Calculated properties

Ge1 N8 Si5 (R-3m), sulfur substitutional on nitrogen (SN) (next to 4 Si), 1-in-16 replacement; r²SCAN+D3(BJ); calculated widest gap near the Fermi level 1.561 eV; calculated gap between filled and empty levels 0.000 eV
Be1 Cd3 S2 Se2 (P3m1), neutral vacant cadmium site (VCd) (next to 4 Se), 32-atom supercell; PBEsol+D3(BJ) (remark: doubtful: the moment doesn't fit the electron count, so bands are partly filled on this k-mesh); calculated widest gap near the Fermi level 0.946 eV; calculated gap between filled and empty levels 0.000 eV
Al1 As1 B2 P2 (Imm2), silicon substitutional on aluminum (SiAl), 1-in-5 replacement; GGA-PBEsol; calculated widest gap near the Fermi level 0.217 eV; calculated gap between filled and empty levels 0.000 eV
Pt4 S1 Se7, neutral vacant platinum site (VPt) (site 3 of 3) in a sheet, 24-atom supercell; GFN1-xTB (tight binding); calculated widest gap near the Fermi level 0.506 eV; calculated gap between filled and empty levels 0.506 eV
Hf1 O4 Zr1 (Pc); HSE06@PBE; calculated widest gap near the Fermi level 5.670 eV; calculated gap between filled and empty levels 5.670 eV
Hf3ZrO8 (I-42m), Si substituting for Hf (site 1 of 2), 1 in 6; HSE06@PBE; calculated widest gap near the Fermi level 6.143 eV; calculated gap between filled and empty levels 6.143 eV
alpha-GeTe (R3m); GGA-PBEsol (remark: doubtful); calculated widest gap near the Fermi level 0.528 eV; calculated gap between filled and empty levels 0.528 eV; vs observed: band gap 0.6 eV (distorted rock salt)
perovskite KMgF3 (Pm-3m), zinc substitutional on magnesium (ZnMg), 1-in-7 replacement; r²SCAN; calculated widest gap near the Fermi level 7.299 eV; calculated gap between filled and empty levels 7.299 eV
Al2 As5 Ga3 (Cm), zinc substitutional on gallium (ZnGa) (site 2 of 2), 1-in-9 replacement; GGA-PBE; calculated widest gap near the Fermi level 0.744 eV; calculated gap between filled and empty levels 0.000 eV; vs observed: Al0.40Ga0.60As (alloy, F-43m): band gap 1.92 eV (film, 296 K, band-edge photoluminescence peak energy, composition by AES)
Bi2 Ge1 Te4 (R3m), neutral vacant tellurium site (VTe) (next to 3 Bi), 28-atom supercell; rVV10; calculated widest gap near the Fermi level 0.316 eV; calculated gap between filled and empty levels 0.316 eV; vs observed: undoped Bi2 Ge1 Te4 (R-3m): optical gap 0.23 eV (298 K)
Mg1 O3 Zn2 (P3m1), neutral vacant oxygen site (VO) (site 3 of 6), 36-atom supercell; revPBE; calculated widest gap near the Fermi level 1.308 eV; calculated gap between filled and empty levels 1.308 eV; vs observed: Mg1 O3 Zn2 (alloy, P63mc): band gap 3.99 eV (film, optical transmission)
In1 N4 Sc3 (P2/c); GGA-PBEsol; calculated widest gap near the Fermi level 1.018 eV; calculated gap between filled and empty levels 1.018 eV